Calculated properties

compound; symmetry; system; observed; functional; remark; result
hexagonal TaNi3; P6_3/mmc; -; -; r2SCAN meta-GGA; -; ΔHf -0.3 eV/atom
tetragonal Ni6AlAs; P4/mmm; -; -; r2SCAN meta-GGA; -; "density 8.549 g/cm^3; mean nearest-neighbour distance 2.491 Å; a-axis lattice constant 3.523 Å; c-axis lattice parameter 7.107 Å; average nearest-neighbor distance at the 12-coordinate Al site 2.500 Å"
monoclinic CaClI; C2/m; at 1.5 GPa; -; HSE06+D3; -; "a-axis lattice constant 13.63 Å; cell parameter along the b axis 4.279 Å; c-axis lattice parameter 7.241 Å; density 3.450 g/cm^3; mean nearest-neighbour distance 2.842 Å; min. I–1NN distance 3.088 Å"
BaSr2Te3; P-3m1; -; -; DFT (PBEsol); -; volume per atom 38 Å3/atom
monoclinic Au2Pd2In; C2/m; on the lattice of Au2Cu2In; -; DFT (PBEsol); -; "electronic DOS in a window of about ±0.2 eV centered on the Fermi energy 0.351 states/eV per atom; direction-averaged ρλ 8.611 10⁻¹⁶ Ω m²"
tetragonal Zr2AgZn; P4/mmm; -; -; SOGGA; -; volume per atom 18 Å3/atom
cubic boron arsenide; F-43m; -1.5% uniaxial strain along [001]; unstrained BAs (zinc blende, F-43m): highest zone-centre phonon 698 cm⁻¹ (single crystal, 294 K, Raman spectroscopy); PET-MAD-S 1.6 (machine-learned potential); without LO-TO splitting; ω_max(Γ) 682 cm^-1
rhombohedral YAl2CNO; R-3m; -; -; DFT (PBEsol); -; "isotropic shear modulus μ (Hill approximation) 115.7 GPa; Young's modulus (Voigt–Reuss–Hill average) 283.4 GPa; elastic constant C11 332.3 GPa; elastic constant C12 91.58 GPa; elastic constant C13 108.2 GPa"
orthorhombic YAt3; Cmcm; -; -; rVV10; -; maximum zone-centre phonon frequency ω_max of the modelled cell 158.4 cm^-1
InGaN2; I-42d; -; -; PET-MAD-S 1.6+D3(BJ) (machine-learned potential); -; ΔHf -0.4 eV/atom
tetragonal PbSn4SeTe4; I4mm; +3% biaxial strain in the (100) plane, other dimensions held; -; r2SCANh; -; computed bandgap 0.6 eV
tetragonal YMn2Ga2C; P4/mmm; -3% uniaxial strain along [100]; -; MACE-MPA-0 (machine-learned potential); -; "strain energy Es 8.760 meV per atom; axial stress under uniaxial loading (tensile positive) -6.461 GPa"
Pb2SeTe; P-3m1; -; -; r2SCAN+rVV10+SOC; -; volume per atom 39 Å3/atom
beta-bismuth oxide; -; -; band gap 2.58 eV (β, tetragonal); DFT (PBEsol); -; computed bandgap 1.4 eV
hexagonal Co9Ni2Ir; P-62m; -; -; vdW-DF-C09; -; computed bandgap 0.0 eV
rhombohedral SrCaS2; R-3m; +3% biaxial strain in the (10-10) plane, other dimensions held; -; DFT (PBEsol); -; "strain energy Es 17.39 meV per atom; mean in-plane normal stress in the tension-positive convention 3.586 GPa"
monoclinic Ca2AlIn3O8; Pm; -; -; HSE06 hybrid DFT; -; "isotropic shear modulus μ (Hill approximation) 42.96 GPa; Young's modulus (Voigt–Reuss–Hill average) 115.9 GPa; maximum zone-centre phonon frequency ω_max of the modelled cell 681.9 cm^-1; νH 0.349; longitudinal wave velocity of the polycrystalline aggregate 5.920 km/s; vt (polycrystal) 2.853 km/s"
hexagonal TaAg3; P-6m2; -; -; MS2; -; volume per atom 17 Å3/atom
AcSCl; F-43m; -; -; HSE12; without LO-TO splitting; ω_max(Γ) 222 cm^-1
TaNbCSe2; C2/m; -; -; rVV10; -; volume per atom 18 Å3/atom
Rb2YGaBr6; R-3; -; -; HSE06 hybrid DFT; -; computed bandgap 4.3 eV
trigonal Hf2SeS3; P-3m1; -; -; MS0; doubtful: it includes the strain energy of another functional's geometry; ΔHf -1.6 eV/atom
VCu3; Pm-3m; -; -; MS1; -; net magnetic moment μ 0.8 μ_B/atom
tetragonal germanium selenide; I4/mmm; at 2 GPa; -; rVV10; -; electronic DOS in a window of about ±0.2 eV centered on the Fermi energy 0.131 states/eV per atom
CsPSSe2; Immm; -; -; r2SCAN+SOC; -; ΔHf -0.7 eV/atom
Pb2TeBr2; R-3m; -; -; GLLB-SC; -; hole eff. mass (directional harmonic avg.) 0.757 m0
monoclinic AsTe2; C2/m; +1.5% shear strain between [001] and [010]; -; r2SCAN meta-GGA; without LO-TO splitting; ω_max(Γ) 204 cm^-1
trigonal Sn2Sb2Te5; P-3m1; -; -; HSE06 hybrid DFT; -; computed lowest direct band-gap energy E_dir 0.479 eV
orthorhombic Zr2Fe2Al; Immm; -; -; EAM (force field); -; bulk modulus B0 137 GPa
orthorhombic BaScAgTe2Se; Cmcm; -; -; DFT (PBEsol); -; average electron effective mass 0.55 m0
cubic MgCd3O4; P-43m; +0.75% uniaxial strain along [110]; -; HSE06 hybrid DFT; -; frequency of the lowest Γ-point optical mode (negative values denote imaginary frequencies) 86.12 cm^-1
rhombohedral Ge3Sc2SeTe5; R3m; -; -; r2SCAN+rVV10; -; frequency of the lowest Γ-point optical mode (negative values denote imaginary frequencies) 24.02 cm^-1